Simulation summary

r2SCAN gives tetragonal TiCoCu in No. 107 a net magnetic moment of 0.2 μB/atom.

PBEsol predicts that rhombohedral SmSF in No. 166 has a net magnetic moment of 1.7 μB/atom.

r2SCAN+rVV10 gives monoclinic Ti2ZrMoSe8 in No. 12 (-1.5% biaxial strain in the (100) plane) a net magnetic moment of 0.2 μB/atom.

revTPSS predicts that Heusler Co2FeGe in Fm-3m has a net magnetic moment of 1.4 μB/atom. Experimentally, it has a saturation moment per atom of 1.385 μB (full-Heusler).

HSE12s gives orthorhombic MnFe4Pt3Pd4 in No. 47 (remark: not the ground state; doubtful: the run may have ended in a false, metastable or unconverged electronic or spin state) a net magnetic moment of 1.7 μB/atom.

LAK gives TiCo2Al in P4/mmm (on the lattice of TiRu2Al) (remark: doubtful) a net magnetic moment of 0.3 μB/atom. As measured, unstrained TiCo2Al (Fm-3m) has a saturation moment per atom of 0.177 μB (at 4.2 or 5 K).

LDA (VWN) gives Co4Cu3Al in Cm a net magnetic moment of 0.6 μB/atom.

HSE06 predicts that Mn2Co3NiAu2N in Fmm2 (-0.75% biaxial strain in the (001) plane) has a net magnetic moment of 1.6 μB/atom.

r2SCAN predicts that monoclinic MnAu8Cu2 in No. 12 (-0.75% biaxial strain in the (100) plane) has a net magnetic moment of 0.4 μB/atom.

WC gives MoCoSi in F-43m a net magnetic moment of 0.1 μB/atom.

PBEsol gives tetragonal Rh4Co5 in No. 139 a net magnetic moment of 1.0 μB/atom.

PBEsol predicts that LaMnIn5 in P4/mmm (+1% biaxial strain in the (100) plane, other dimensions held) has a net magnetic moment of 0.4 μB/atom.

SCAN+rVV10 predicts that RuNi2Pt2Pd in P4/mmm (+2% biaxial strain in the (001) plane, other dimensions held) (remark: doubtful) has a net magnetic moment of 0.3 μB/atom.

r2SCAN gives CrCoFe6Pt2Ni6 in Cm a net magnetic moment of 1.8 μB/atom.

MVS gives cubic Mn2CuPb in No. 216 a net magnetic moment of 0.1 μB/atom.

PBEsol gives Ba2UMnS6 in Fm-3m (+1.5% uniaxial strain along [110], other dimensions held) a net magnetic moment of 0.5 μB/atom.

LDA gives trigonal KNiAu3C6N6 in No. 149 a net magnetic moment of 0.1 μB/atom.

PBEsol+SOC gives trigonal MnSeTe in No. 156 a net magnetic moment of 1.0 μB/atom.

PBEsol predicts that B27 FeB has a net magnetic moment of 0.6 μB/atom. In the lab, FeB (Pnma) shows a saturation moment per atom of 0.56 μB (FeB type, bulk magnetic measurements).

PBEsol predicts that tetragonal SmRuGe in No. 129 (on the lattice of SmFeGe) has a net magnetic moment of 2.0 μB/atom.

PBEsol predicts that NaRhF6 in R-3 (+0.5% biaxial strain in the (0001) plane) has a net magnetic moment of 0.2 μB/atom.

PBEsol predicts that orthorhombic PdPt6Ni5 in No. 71 has a net magnetic moment of 0.5 μB/atom.

r2SCAN gives tetragonal Ti2Ag3 in No. 139 a net magnetic moment of 0.4 μB/atom.

PBEsol predicts that L10 MnGa in No. 123 (+3% uniaxial strain along [110], other dimensions held) (remark: not the ground state) has a net magnetic moment of 0.0 μB/atom.